First-principles data

When a (001) slab of barium zirconium nitride (Ba₄ZrN₄) (P1̄) (terminated by Ba over BaN₂, from the bulk band edges) is calculated with DFT-r2SCAN (remark: The ionisation energy lies outside the usual range, so it may be wrong), the ionization energy is 1.08 eV. We ran DFT-HSE06 on a (110) slab of platinum tin telluride (PtSnTe) (P2₁3) (terminated by a half-occupied layer of Sn over Pt₂SnTe, from the bulk band edges) and found that its ionization energy is 4.67 eV. We ran r²SCAN+U on a (001) slab of BaMn₂Si₂O₇ (C2/c) (terminated by MnO over O, from the bulk band edges) and found that its ionization energy is 4.89 eV. When a (112̄0) slab of cobalt scandium chloride (CoSc₇Cl₁₂) (R3̄) (terminated by Cl over Cl, from the bulk band edges) is calculated with DFT-HSE06, the ionization energy is 4.27 eV. We ran DFT-r2SCAN on a (110) slab of strontium copper oxide (Sr₃Cu₂O₅) (Immm) (terminated by 2 O over Sr₃Cu₂O₃, from the bulk band edges) and found that its ionization energy is 5.30 eV. When the (0001) surface of Y3Mg2TiS8 (R-3m) (ending in half a plane of Ti over Mg, from the bulk band edges) is calculated with DFT-r2SCAN, the ionization energy is 4.40 eV. We ran DFT-HSE06 on a (100) slab of neodymium nitride (NdN) (Fm3̄m) (terminated by NdN over NdN, from the bulk band edges) (remark: 4f levels left out) and found that its ionization energy is 3.47 eV. We ran DFT-r2SCAN on the (001) surface of Ag2PdF6 (P42/mnm) (ending in Ag over 2 F, from the bulk band edges) and found that its ionization energy is 6.21 eV. We ran DFT-r2SCAN on the (010) surface of SrSeO3 (P21/m) (ending in O over SrSeO, from the bulk band edges) and found that its ionization energy is 6.69 eV. We ran r²SCAN+U on a (101) slab of Rh2O3(II)-type ferric oxide (Pbcn) (terminated by O over Fe, from the bulk band edges) and found that its ionization energy is 6.49 eV. In experiments on Fe2O3 (hematite (alpha, corundum type), R-3c), the ionisation energy is 6.6 eV (film, photoelectron spectroscopy). When a (011) slab of ZnFe₂(AsO₄)₂(OH)₂ (P2₁/c) (terminated by O over a half-occupied layer of Zn and OH, from the bulk band edges) is calculated with r²SCAN+U, the ionization energy is 7.98 eV. We ran DFT-HSE06 on a (100) slab of ScRhZn₄ intermetallic (F4̄3m) (terminated by a half-occupied layer of Rh over 2 Zn, from the bulk band edges) and found that its ionization energy is 4.28 eV. When a (101̄1) slab of Ge₂TeSe (R3̄m) (terminated by a half-occupied layer of Se over Ge, from the bulk band edges) is calculated with DFT-HSE06, the ionization energy is 4.51 eV. When a (201̄) slab of vanadium selenide (V₂Se₃) (C2/m) (terminated by Se over Se and Se, from the bulk band edges) is calculated with r²SCAN+rVV10, the ionization energy is 5.52 eV. We ran DFT-r2SCAN on the (001) surface of Sc3SbO7 (C2221) (ending in Sc2O3 over 2 O, from the bulk band edges) and found that its ionization energy is 5.27 eV. We ran DFT-HSE06 on the (001) surface of CoAsS (Pca21) (ending in As over Co, from the bulk band edges) and found that its ionization energy is 6.39 eV. We ran DFT-HSE06 on a (001) slab of GdBi₂O₄Cl (P4/mmm) (terminated by a half-occupied layer of Cl over Bi, from the bulk band edges) and found that its ionization energy is 7.42 eV. We ran DFT-HSE06 on the (110) surface of C13H9MnNO5 (Imma) (ending in 3 H (out of C2H3) over O, 2 C (out of 3 C), CONH, H, 3 C, C2H2 (out of C2H3) and C, from the bulk band edges) and found that its ionization energy is 5.81 eV. When the (1-11) surface of CuRuF6 (P-1) (ending in half a plane of F over 2 F and CuRu, from the bulk band edges) is calculated with DFT-r2SCAN, the ionization energy is 7.12 eV. When a (111̄) slab of barium chromium nitride (Ba₅CrN₅) (C2/m) (terminated by N over 2 Ba, from the bulk band edges) is calculated with r²SCAN+rVV10, the ionization energy is 2.64 eV. We ran r²SCAN+rVV10 on a (010) slab of Ge₅Te₄S (Imm2) (terminated by Te over Ge, from the bulk band edges) and found that its ionization energy is 4.41 eV. When a (100) slab of Sr₃Cu₃(PO₄)₄ (C2/c) (terminated by O over Sr, from the bulk band edges) is calculated with DFT-HSE06, the ionization energy is 6.47 eV. We ran DFT-HSE06 on a (213̄0) slab of scandium fluoride (ScF₃) (P6/mmm) (terminated by a half-occupied layer of ScF over F, from the bulk band edges) and found that its ionization energy is 11.74 eV. We ran DFT-r2SCAN on a (101̄2) slab of SrAs₂O₆ (P6₃/mcm) (terminated by 2 O over As, from the bulk band edges) and found that its ionization energy is 7.92 eV.